Calculated properties

Crystal, Symmetry, Case, Theory, Remark, Result, experiment
Ga2Al2SbAs3, C2, -, r²SCAN, -, theoretical widest gap near the Fermi level 0.724 eV; theoretical gap between filled and empty levels 0.724 eV, -
CrO3, Ama2, -, LDA+U, -, theoretical widest gap near the Fermi level 1.838 eV; theoretical gap between filled and empty levels 1.838 eV, optical gap = 2.0 eV
alpha-quartz SiO2, P3121, -, optB86b-vdW, -, theoretical widest gap near the Fermi level 5.801 eV; theoretical gap between filled and empty levels 5.801 eV, "band gap = 9.0 eV (quartz, approximate)"
Ba3ZrSn2O9, P4/mmm, "neutral Zr antisite on the Ba site (site 1 of 2), simulation box of 30 atoms", PBEsol, -, theoretical widest gap near the Fermi level 1.418 eV; theoretical gap between filled and empty levels 0.457 eV, -
Na3LiS4, P3m1, "N replacing S (site 4 of 8), 12.5% N doping", HSE06, -, theoretical widest gap near the Fermi level 0.244 eV; theoretical gap between filled and empty levels 0.000 eV; net spin moment of the cell 1 μB; largest spin moment on one atom 0.523 μB, -
YAlO3, R32, -, HSE06@PBE, -, theoretical widest gap near the Fermi level 5.994 eV; theoretical gap between filled and empty levels 5.994 eV, -
In3GaTe2Se2, P3m1, "neutral Ga interstitial, 32-atom cell", PBE+D3(BJ), -, theoretical widest gap near the Fermi level 0.328 eV; theoretical gap between filled and empty levels 0.000 eV, -
TlGaSeTe, R3m, -, r²SCAN+D3(BJ), -, theoretical widest gap near the Fermi level 0.286 eV; theoretical gap between filled and empty levels 0.286 eV, -
B1 AlN, -, "C replacing N, 12.5% C doping", PBE0+D3(BJ)-ATM, "doubtful: the moment doesn't fit the electron count, so bands are partly filled on this k-mesh", theoretical widest gap near the Fermi level 4.500 eV; theoretical gap between filled and empty levels 0.000 eV; net spin moment of the cell 0.778 μB; largest spin moment on one atom 0.313 μB, "undoped AlN (phase not stated): band gap = 6.28 eV (5 K, direct, optical absorption)"
NaNbO3, R3c, "Zn replacing Na, 25% Zn doping", HSE06, "doubtful: the moment doesn't fit the electron count, so bands are partly filled on this k-mesh", theoretical widest gap near the Fermi level 3.611 eV; theoretical gap between filled and empty levels 0.000 eV; net spin moment of the cell 0.500 μB; largest spin moment on one atom 0.154 μB, undoped NaNbO3 (Pbcm): band gap = 3.28 eV (approximate)
GaY3N4, P3m1, -, HSEsol, -, theoretical widest gap near the Fermi level 1.683 eV; theoretical gap between filled and empty levels 1.683 eV, -
GeSi2N4, Pm, "C replacing N (site 3 of 8), 12.5% C doping", r²SCAN+D3(BJ), -, theoretical widest gap near the Fermi level 1.833 eV; theoretical gap between filled and empty levels 0.807 eV, -
Mg2ZnO3, P2/m, "Au replacing Zn, 1/8 substitution", HSE06, doubtful, theoretical widest gap near the Fermi level 1.644 eV, -
Bi4Sb2Te9, -, "neutral Bi-on-Sb antisite in a sheet, 30-atom cell", LDA, -, theoretical widest gap near the Fermi level 0.708 eV; theoretical gap between filled and empty levels 0.708 eV, -
Mg2GeSiN4, P2_1, -, PBEsol, -, theoretical widest gap near the Fermi level 3.389 eV; theoretical gap between filled and empty levels 3.389 eV, -
otavite (CdCO3), R-3c, "B substituting for C, 12.5% B", PBEsol, "doubtful: the moment doesn't fit the electron count, so bands are partly filled on this k-mesh", theoretical widest gap near the Fermi level 2.672 eV; theoretical gap between filled and empty levels 0.000 eV, -
GaAl3PSb2As, Pm, -, vdW-DF-cx, -, theoretical widest gap near the Fermi level 0.855 eV; theoretical gap between filled and empty levels 0.855 eV, -
HfZrSe4, -, "neutral vacancy on the Hf sublattice in a sheet, simulation box of 24 atoms", r²SCAN, "doubtful: the moment doesn't fit the electron count, so bands are partly filled on this k-mesh", theoretical widest gap near the Fermi level 0.924 eV; theoretical gap between filled and empty levels 0.000 eV, -
InTeI, -, "Sb replacing Te in a sheet, 12.5% Sb doping", PBE, -, theoretical widest gap near the Fermi level 1.364 eV; theoretical gap between filled and empty levels 0.351 eV, -
CsAuSe, Cmcm, "neutral Cs antisite on the Au site, simulation box of 24 atoms", HSE06@PBE, -, theoretical widest gap near the Fermi level 2.550 eV; theoretical gap between filled and empty levels 2.550 eV, -
W2S2SeTe, P3m1, "neutral vacancy on the Te sublattice, simulation box of 24 atoms", HSE06@PBE, -, theoretical widest gap near the Fermi level 0.783 eV; theoretical gap between filled and empty levels 0.783 eV, -
Pt4S4TeSe3, -, 2D sheet, PBEsol, -, theoretical widest gap near the Fermi level 1.285 eV; theoretical gap between filled and empty levels 1.285 eV, -
Mg2AsI, P3m1, under -0.75% of biaxial strain in the (0001) plane (on the ordered crystal's own axes), HSE03, -, theoretical widest gap near the Fermi level 1.393 eV; theoretical gap between filled and empty levels 1.393 eV, -
rhombohedral AlF3, -, "neutral vacancy on the F sublattice, simulation box of 32 atoms", PBEsol+D3(BJ), -, theoretical widest gap near the Fermi level 4.767 eV; theoretical gap between filled and empty levels 1.173 eV, undoped AlF3 (R-3c): band gap = 11.0 eV (approximate value)
Pb2TiSnO6, Amm2, -, PBEsol, -, theoretical widest gap near the Fermi level 2.202 eV; theoretical gap between filled and empty levels 2.202 eV, -
Mg3Zn5O8, Pm, "Y replacing Mg (site 2 of 3), 1/6 substitution", PBEsol, -, theoretical widest gap near the Fermi level 1.453 eV; theoretical gap between filled and empty levels 0.000 eV, -
In4Se3S, P3m1, -, PBEsol+D3, -, theoretical widest gap near the Fermi level 0.307 eV; theoretical gap between filled and empty levels 0.307 eV, -
Pb3CdSSe3, R3m, -, HSE03, -, theoretical widest gap near the Fermi level 0.876 eV; theoretical gap between filled and empty levels 0.876 eV, -
InGaAlAs3, P3m1, -, PBE0, -, theoretical widest gap near the Fermi level 1.700 eV; theoretical gap between filled and empty levels 1.700 eV, -
zincblende AlAs, F-43m, "neutral Al antisite on the As site, simulation box of 32 atoms", HSE06, -, theoretical widest gap near the Fermi level 1.081 eV; theoretical gap between filled and empty levels 0.000 eV, undoped AlAs (F-43m): band gap = 2.16 eV (298 K)
half-Heusler ScPdSb, F-43m, "Ti replacing Sc, 1/8 substitution", r²SCAN, doubtful, theoretical widest gap near the Fermi level 0.329 eV, undoped ScPdSb (F-43m): band gap = 0.23 eV
WMoO6, P4mm, "neutral Mo antisite on the W site, simulation box of 32 atoms", HSE06, -, theoretical widest gap near the Fermi level 1.107 eV; theoretical gap between filled and empty levels 1.107 eV, -